Simulation summary

| Crystal | Symmetry | System | Theory | Remark | Result | experiment |
|---|---|---|---|---|---|---|
| cubic perovskite SnCsI3 | - | - | HSE06@PBE | - | theoretical band gap 1.0 eV | - |
| Ga3InO6 | Cm | -1.6% equibiaxial strain in (100) | CHGNet 0.3.0 (machine-learned potential) | - | energy relative to the unstrained cell 2.454 meV/atom; mean in-plane stress, positive in tension -2.056 GPa | - |
| NaLaO2 | R-3m | lattice parameters set to LaCuO2 values | DFT-LDA | - | theoretical band gap 1.5 eV | - |
| γ′-Fe3NiN | - | - | rSCAN | - | density of states within about 0.2 eV of the Fermi level 0.702 states/eV per atom; spin polarisation near the Fermi level -71.82 %; largest spin moment on one atom 2.681 μB | - |
| ZrSrO3 | Pm-3m | P = 5 GPa | BLYP | - | lowest optical phonon at the zone centre (negative if imaginary) -65.09 cm⁻¹ | - |
| fluorite-type YH2 | - | - | DFT-LDA | - | elastic constant C44 72.67 GPa; Poisson's ratio (Hill average) 0.256; longitudinal speed of sound in a polycrystal 6.023 km/s; transverse speed of sound in a polycrystal 3.450 km/s; elastic Debye temperature 510.7 K | Debye temperature = 537 K |
| SnHgSTe | P4/mmm | - | MACE-MPA-0 (machine-learned potential) | - | lowest optical phonon at the zone centre (negative if imaginary) -123.7 cm⁻¹ | - |
| MgZnNBr | R3m | at 1 GPa | DFT-LDA | - | electron effective mass 0.15 m_e | - |
| Ti5PbBa4O15 | P4/mmm | - | GGA-PBE | - | lattice constant a 4.007 Å; lattice constant c 20.02 Å; density 6.385 g/cm³; mean distance to the nearest neighbour 2.164 Å | - |
| W2C | P-31m | -1.5% biaxial strain in the (0001) plane | PET-OMAD-S (machine-learned potential) | - | volume 12 Å³/atom | - |
| In2TeSe | Cm | -2.4% biaxial strain in the (001) plane | revPBE+D3(BJ) | - | theoretical band gap 0.7 eV | - |
| NiFeO2 | C2/m | -1% axial strain in the [010] direction | RPBE | - | magnetic moment 0.0 μB/atom | - |
| Ni3La4B6 | R-3m | - | GGA-PBE | - | formation energy -0.3 eV/atom | - |
| V2NbHfO8 | P2/m | - | SCAN | - | magnetic moment 0.3 μB/atom | - |
| Si2CO6 | C2 | -1% axial strain in the [010] direction | SevenNet-l3i5 (machine-learned potential) | - | energy relative to the unstrained cell 0.394 meV/atom; uniaxial stress, positive in tension -1.169 GPa | - |
| Ga2SeS | P3m1 | +1% axial strain in the [1-100] direction | PBE+D3(BJ) | - | lattice constant a 3.720 Å; lattice constant c 15.58 Å; density 4.482 g/cm³; mean distance to the nearest neighbour 2.420 Å; shortest distance from S to its first shell of neighbours 2.384 Å; longest distance from S to its first shell of neighbours 2.392 Å | - |
| Hg2AsI | P3m1 | - | PET-OMat-S (machine-learned potential) | - | lowest optical phonon at the zone centre (negative if imaginary) 27.69 cm⁻¹ | - |
| AlB2-type NbB2 | P6/mmm | - | optB86b-vdW | - | formation energy -0.8 eV/atom | formation enthalpy = -198 kJ/mol (298 K, calorimetry) |
| Ni | - | - | SevenNet-0 (machine-learned potential) | - | volume 11 Å³/atom | volume = 10.94 Å³/atom (diffraction) |
| SnAl | Pm-3m | - | GGA-PBE | - | volume 23 Å³/atom | - |
| TiZrO4 | C2/m | +0.75% equibiaxial strain in (010) | r2SCAN meta-GGA | - | energy relative to the unstrained cell 1.563 meV/atom; mean in-plane stress, positive in tension 2.465 GPa | - |
| Ni2Fe3 | P4/mmm | (001) plane strained biaxially by +2%, remaining dimensions unchanged | PET-OMat-S (machine-learned potential) | - | energy relative to the unstrained cell 9.646 meV/atom; mean in-plane stress, positive in tension 6.609 GPa | - |
| simple cubic Sn | - | P = 8 GPa | SCAN | - | density of states within about 0.2 eV of the Fermi level 0.477 states/eV per atom; mean Fermi velocity 14.41 10⁵ m/s | - |
| MoWSe2Te2 | P3m1 | - | rVV10 | - | lowest optical phonon at the zone centre (negative if imaginary) 14.30 cm⁻¹ | - |
| Zr3HfS8 | P-4m2 | - | revPBE | - | formation energy -1.2 eV/atom | - |
| Ru3PtPdSi5 | P4mm | - | MACE-MPA-0 (machine-learned potential) | - | lowest optical phonon at the zone centre (negative if imaginary) -79.91 cm⁻¹ | - |
| BiInPBr | - | nanosheet, under an in-plane biaxial strain of +4% | DFT-LDA | doubtful | ionization potential 5.4 eV | - |
| B1 NaBr | - | - | r2SCAN meta-GGA | - | volume 26 Å³/atom | volume = 26.64 Å³/atom (diffraction) |
| Sr2HfSnO6 | P4/mmm | started as P4mm | MACE-MPA-0 (machine-learned potential) | - | energy relative to the P4/mmm structure 0.00 meV/atom | - |
| AlYO3 | Pm-3m | lattice parameters set to LaAlO3 values | GGA-PBE | without LO-TO splitting | highest zone-center phonon 648 cm-1 | - |
| MnPtCoNi5 | Pmmm | - | r2SCAN meta-GGA | - | density of states within about 0.2 eV of the Fermi level 0.808 states/eV per atom; spin polarisation near the Fermi level -63.10 %; largest spin moment on one atom 3.604 μB | - |
| Ga8Co4Zr | I4/mmm | - | GGA-PBE | - | lattice constant a 8.428 Å; lattice constant c 5.151 Å | - |